First-principles data

Compound & Symmetry & Case & Theory & Remark & Calculated E$_{g}$ [eV] & measured \\
\hline
La$_{2}$SeO$_{5}$ & Aem2 & - & HSE06 & - & 4.93 & - \\
BaFe$_{2}$PAs & I4mm & +1.5% [100] uniaxial strain & r2SCAN+rVV10 & - & 0.00 & - \\
LiZrRuSb & F-43m & - & PBEsol & - & 1.20 & - \\
GaO & Imm2 & - & LAK & - & 2.10 & - \\
GeSb$_{2}$Se$_{2}$Te$_{2}$ & R-3m & +1% (10-10) biaxial strain & HSE06 & - & 0.00 & - \\
Sn$_{7}$C & P-43m & strained +3% in shear between [001] and [110] & HSEsol & - & 0.00 & - \\
Pb2SeTe & Pmm2 & +1.6% uniaxial strain along [010] & HSE06 & - & 0.83 & unstrained PbSe0.5Te0.5 (alloy, Fm-3m): band gap = 0.3 eV (300 K, optical gap) \\
WPd$_{3}$ & Fmmm & - & HSE06 & - & 0.00 & - \\
RbScS$_{2}$ & P-3m1 & - & r²SCAN & - & 2.20 & - \\
TaNi5 & P-62m & -3% uniaxial strain along [0001] & r2SCAN+SOC & - & 0.00 & - \\
AgGeO$_{4}$Sc & I$\bar{4}$ & - & PBE0 & - & 4.41 & - \\
MgSiF$_{6}$ & Fm-3m & - & DSH+SOC & - & 15.01 & - \\
Ca$_{4}$Si$_{2}$Se$_{7}$S & Pm & +1.6% (100) biaxial strain & PBEsol0 & - & 4.02 & - \\
ordered Mg$_{0.5}$Hg$_{0.5}$Se & R3m & - & optB88-vdW & - & 0.20 & - \\
BaRa2PbF8 & P4/mmm & - & WC & - & 5.21 & - \\
NbRuN2 & Pmc21 & - & PBEsol & - & 0.00 & - \\
periclase (MgO) & - & +2% strain along [001], no Poisson relaxation & GW (G0W0@HSE06) & - & 7.91 & unstrained MgO (Fm-3m): band gap = 7.8 eV \\
TiO$_{2}$(B) & - & +0.5% [010] uniaxial strain & HSE06 & - & 4.35 & TiO2 (TiO2 (B), C2/m): band gap = 3.0 eV (n-type) \\
Sn$_{3}$Si$_{6}$C & Imm2 & +3% biaxial strain in (001), no Poisson relaxation & HSE06 & - & 0.00 & - \\
LiLa$_{2}$AuO$_{2}$Te$_{2}$ & P-4m2 & with the lattice vectors of LiLa$_{2}$AuO$_{2}$Se$_{2}$ & HISS+SOC & - & 2.30 & - \\
CuBS2 & I-42d & +2% biaxial strain in the (110) plane & LDA & - & 1.72 & CuBS2 (I-42d): optical gap = 3.61 eV (at an unstated temperature, by diffuse reflectance, on a powder) \\
SrI$_{2}$ & P-62m & with the lattice vectors of BaI$_{2}$ & mBEEF & - & 3.95 & - \\
BaLa$_{2}$ZnS$_{5}$ & I4/mcm & - & HSE06 & - & 2.33 & - \\
B1 BeS & - & - & HISS & - & 2.14 & BeS (F-43m): band gap = 5.5 eV \\
NaCdPSe$_{4}$ & I-4 & - & vdW-DF3-opt2 & - & 1.75 & - \\
beta-cristobalite SiO2 & I-42d & - & evGW0@r2SCAN & - & 9.49 & SiO2 (phase not stated): band gap = 9.0 eV (indirect) \\
Ga2Sc2AlN5 & R3m & at 6 GPa & TASK & - & 1.55 & - \\
Cd6SSeTe4 & P3m1 & - & HISS & - & 0.00 & - \\
NaFeO3 & R-3c & - & HSE06 & not the ground state & 0.46 & - \\
Cs$_{2}$AgRhCl$_{6}$ & P-3m1 & -1% (10-10) biaxial strain & GLLB-SC & - & 2.74 & - \\
zincblende GaSb & F-43m & - & B3PW91 & - & 0.96 & band gap = 0.72 eV (zinc blende, 300 K, optical absorption) \\
Cs2KCuF6 & Fm-3m & - & HSE12 & - & 5.09 & - \\